## Mn3Nb2Os (No. 194)
r2SCAN+rVV10 results
magnetic moment: 0.00 μB per atom

## Al9Co3Nd2 (No. 63)
r2SCAN+DMFT at 600 K with a fixed double counting, paramagnetic results
remark: 4f levels left out; 4f moments left out
paramagnet's gap by DMFT: 0.0 eV
mass enhancement by DMFT: 1.15
largest instantaneous local moment along one axis by DMFT: 1.34 μB
paramagnet's largest lasting local moment along one axis by DMFT: 0.11 μB

## E-phase NiSiTi (210), treated as non-magnetic
DFT (r2SCAN) results
work function: 4.61 eV

## Ba2H10Mg3 (No. 12)
hybrid DFT (HSE06) results
calculated band gap: 4.04 eV

## Na2O7W2 (No. 36)
hybrid DFT (HSE06) results
calculated least direct gap: 3.79 eV

## O7S3Si2Sm4 (No. 141)
hybrid DFT (HSE06) results
formation energy: -3.04 eV per atom

## Li2SrSnSe4 (I-42m)
DFT (r2SCAN) results
density: 4.33 g/cm³
energy above competing phases: -9 meV/atom
cohesive energy: 3.61 eV/atom

## Al2BeN4Si (102) (No. 121)
DFT (r2SCAN) results
ionization energy: 5.33 eV

## PtS (P42/mmc), (101) surface
DFT (r2SCAN) results
ionization energy: 5.67 eV

## Co4Pt3 (No. 139)
DFT (r2SCAN) results
volume: 12.9 Å³ per atom

## AlLiNi3O5 (No. 8)
r2SCAN+U results
magnetic moment: 0.00 μB per atom

## Mn2Pd3 (100) (No. 65)
DFT (r2SCAN) results
surface energy: 1.74 J/m²

## CuKO2 (No. 63)
DFT (r2SCAN) results
mean voltage with Li down to 1.5 V: 2.13 V
capacity for Li down to 1.5 V: 531 mAh/g
change of volume with Li down to 1.5 V: 15 %
share of the capacity that fully reducing Cu could supply: 100 %

## Fe6Al2B (P-62m), (10-10) surface
DFT (r2SCAN) results
work function: 4.58 eV

## CaIr2Si2 (No. 139), treated as non-magnetic
DFT (r2SCAN) results
formation energy: -1.02 eV per atom

## Dy2Mo2O7 (No. 227)
DFT (r2SCAN) results
bulk modulus: 205 GPa

## clinopyroxene CaMnO6Si2
hybrid DFT (HSE06) results
volume: 11.7 Å³ per atom
experimental value: volume = 11.65 Å³/atom (diffraction)

## Cd3MgTe4 (No. 38)
hybrid DFT (HSE06) results
volume: 35.1 Å³ per atom

## MnPd2 (Pnma), (010) surface
DFT (r2SCAN) results
work function: 4.48 eV

## B2Fe6Ge (No. 12), double counting: fixed, bands: r2scan, kelvin: 600
r2SCAN+DMFT at 600 K with a fixed double counting results
magnetic ions' share of the states at the poorer edge of the gap by DMFT, taken as 0 if there is no gap or a wide band sets it: 0.00 %

## Sr2GaN (Cmcm)
DFT (r2SCAN) results
bulk modulus: 40 GPa

## F4O3P2 (010) (No. 63)
r2SCAN+rVV10 results
remark: perhaps lowered by a distortion
surface energy: 0.12 J/m²

## HT-clinoenstatite MgO3Si (110)
DFT (r2SCAN) results
ionization energy: 7.28 eV

## Cd2O7Sb2 (No. 12)
hybrid DFT (HSE06) results
formation energy: -1.23 eV per atom

## AlCTaTi (No. 164)
DFT (r2SCAN) results
density: 7.90 g/cm³
energy above competing phases: 30 meV/atom
cohesive energy: 6.66 eV/atom
states at Fermi level: 0.24 per eV per atom

## AgAlCd2Te4 (No. 121)
derived from G0W0@HSE06 results
widening of HSE06's gap by G0W0: 0.36 eV

## CaCl2Co4O12Te4 (No. 15)
HSE06+D3 results
volume: 15.3 Å³ per atom
experimental value: volume = 15.96 Å³/atom (296 K, diffraction)

## Ca2NZn (No. 63)
DFT (r2SCAN) results
density: 3.25 g/cm³
energy above competing phases: 62 meV/atom
cohesive energy: 3.27 eV/atom
states at Fermi level: 0.35 per eV per atom

## SeTi (No. 62)
r2SCAN+DMFT at 600 K with a fixed double counting results
magnetic ions' share of the states at the poorer edge of the gap by DMFT, taken as 0 if there is no gap or a wide band sets it: 0.00 %

## Fe5Ga (No. 12)
DFT (r2SCAN) results
largest atomic moment: 2.73 μB
magnetisation: 2.05 T
size of the spin polarisation at Fermi level: 18 %
lead of parallel spins over the best other order: 132 meV per magnetic atom

## SrV3O8 (C2/m)
spin-polarised G0W0@HSE06 results
margin from the conduction edge up to the lowest empty d level by G0W0 from HSE06: 0.00 eV

## HfGa2-type Al2Ti (118)
DFT (r2SCAN) results
surface energy: 1.76 J/m²